Simulation summary

With a learned potential, on slabs that it relaxed and DFT didn't, we obtain for Mn2NbS6 (#12) an area-weighted surface energy of the Wulff shape (MLIP-relaxed slabs, no DFT relaxation) of 0.33 J m-2, an area fraction of the dominant facet family in the Wulff shape (MLIP-relaxed slabs, no DFT relaxation) of 53 %, an equilibrium morphology flatness from MLFF-optimised slabs without DFT re-optimisation of 2.81, a Wulff shape elongation (MLIP-relaxed slabs, no DFT relaxation) of 1.052 and a sphericity of the equilibrium crystal shape from slabs relaxed with a machine-learning potential rather than DFT of 0.76.

Calculations on PbMg14FeSi8O32 (#2) with r²SCAN+U yield an average volume per atom of 10.7 Å³ per atom.

Calculations on LuIr7 (#225) with DFT (r2SCAN) yield an average volume per atom of 14.9 Å³ per atom.

Calculations on LiBC (#194) with r²SCAN+rVV10 yield an average volume per atom of 7.6 Å³ per atom.

With r²SCAN+rVV10, we obtain for TlAc4Te3 (#139) an enthalpy of formation of -1.51 eV atom⁻¹.

With HSE06 with spin-orbit coupling where it matters, averaged at 300 K, over all directions, we obtain for Tl2Cu2Hf3Se8 (#12) an average effective mass of holes with the HSE06 hybrid functional of 0.47 m0.

Calculations on the (103) surface of MgZnSnO4 (P4122) with DFT (r2SCAN) (remark: may be polar) yield an E_surf of 1.59 J m-2.

Calculations on PbIn2O5 (#63) with hybrid DFT (HSE06) yield a theoretical minimum vertical gap between the valence and conduction bands of 1.86 eV, a theoretical Eg (with SOC) of 1.70 eV, a density ρ of 7.26 g cm⁻³ and an energy above the convex hull of competing phases of 31 meV/atom.

Calculations on Sr5Mo2N7 (#2) with r²SCAN+rVV10 yield an ε_STH − ε_VBM of 0.76 eV and a self-trapped hole (STH) binding energy of 0.334 eV.

Calculations on CaZnSi3O8 (#2) with DFT (r2SCAN) yield an ε_STH − ε_VBM of 1.98 eV and a self-trapped hole (STH) binding energy of 0.82 eV.

With hybrid DFT (HSE06), we obtain for Nb2O2(Se2O5)(SeO3)2 (Pc) a theoretical minimum vertical gap between the valence and conduction bands of 3.71 eV and a theoretical Eg (with SOC) of 3.68 eV.

Calculations on the (111) surface of Pd6Ag2S (Fm-3m) (sites: 1) with RPA, on RPBE's structures yield a RPA adsorption energy of H of -0.69 eV.

Calculations on ZrTi16Fe15 (#225) with DFT (r2SCAN) yield a highest magnetic moment on any atom of 1.99 μB, a saturation magnetic polarisation Js of 0.13 T and a spin polarization ratio at the Fermi energy (absolute value) of 11 %.

With hybrid DFT (HSE06), we obtain for ordered Zr0.75Ti0.25O2 (#2) a theoretical energy gap of 4.82 eV.

With hybrid DFT (HSE06), we obtain for SrNi4O8 (#166) a theoretical energy gap of 1.58 eV.

With hybrid DFT (HSE06), we obtain for Ge3Te2S (#156) a theoretical minimum vertical gap between the valence and conduction bands of 0.95 eV and a theoretical Eg (with SOC) of 0.49 eV.

With DFT (r2SCAN), we obtain for MnCo10B3 (#225) an average volume per atom of 10.0 Å³ per atom.

Calculations on ordered Hf0.5Zr0.5Se0.5S2.5 (#6) with optB86b-vdW yield an enthalpy of formation of -1.28 eV atom⁻¹.

With DFT (r2SCAN), we obtain for Zr2SeS2 (#12) an enthalpy of formation of -1.77 eV atom⁻¹.

With DFT (r2SCAN), we obtain for Bi2ZnO5 (#61) a G of 42 GPa and a Young's modulus E of 111 GPa.

Calculations on cubic perovskite KBiO3 with r²SCAN+rVV10 yield a G of 83 GPa and a Young's modulus E of 200 GPa.

Calculations on Zr5Ge2Sb2 (Cmcm) with DFT (r2SCAN) yield a density ρ of 7.60 g cm⁻³, an energy above the convex hull of competing phases of 2 meV/atom, a cohesive energy per atom of 5.49 eV atom⁻¹ and a DOS at the Fermi level of 0.38 per eV per atom.

Calculations on Mn24GeSi7O32F16 (Cm) with r²SCAN+U yield a G of 42 GPa and a Young's modulus E of 113 GPa.

With hybrid DFT (HSE06), we obtain for rutile HfO2 (P42/mnm) a theoretical energy gap of 5.65 eV. Measurements on HfO2 (phase not stated) find a band gap of 6.07 eV.

With r²SCAN+rVV10, we obtain for Hf3V2Ge3 (P63/mcm) a theoretical energy gap of 0.00 eV.

Calculations on CaRhBi (#62) with r²SCAN+rVV10 (remark: another defect is cheaper) yield an E_form of the lowest-energy stoichiometric antisite pair of 2.11 eV.

Calculations on Ag5Al4 (#63) with DFT (r2SCAN) yield a current spin polarization (I_maj − I_min)/(I_maj + I_min) of 0.00 %, a lowest Drude plasma frequency in any crystal direction of 3.90 eV, a ħω_p (largest principal component) of 5.73 eV, a product of bulk resistivity and electron mean free path of 20.0 10⁻¹⁶ Ω m², a best-axis resistivity scaling figure of merit ρ0 × λ of 13.2 10⁻¹⁶ Ω m² and a ρ0λ along the worst transport axis of 28.5 10⁻¹⁶ Ω m².

With DFT (r2SCAN), we obtain for SmPdSn (#62) an average volume per atom of 22.9 Å³ per atom. As measured, it has a volume of 22.48 Å³/atom (diffraction).

Calculations on ThGe2 (#65) with DFT (r2SCAN) yield an elongation of the equilibrium crystal habit of 1.07, a Wulff shape flatness of 1.192, a surface area fraction of the dominant form on the equilibrium crystal shape of 24 %, a weighted surface energy γ̄ (Wulff shape) of 1.08 J m-2, a formation energy ΔEf for a 5 nm crystallite of -0.473 eV atom⁻¹ and a sphericity of the equilibrium crystal shape of 0.95.

With DFT (PBEsol), we obtain for a neutral Ga vacancy in Cr4OsGaC2 (P-6m2) (Ga-rich) a formation energy E_f of 1.08 eV.

Calculations on Ti3Ta2C4 (#12) with DFT (r2SCAN) yield a compression modulus of 235 GPa.

Calculations on Ti4AlBi2 (I4/mcm) with DFT (PBEsol) yield an enthalpy of formation of -0.28 eV atom⁻¹.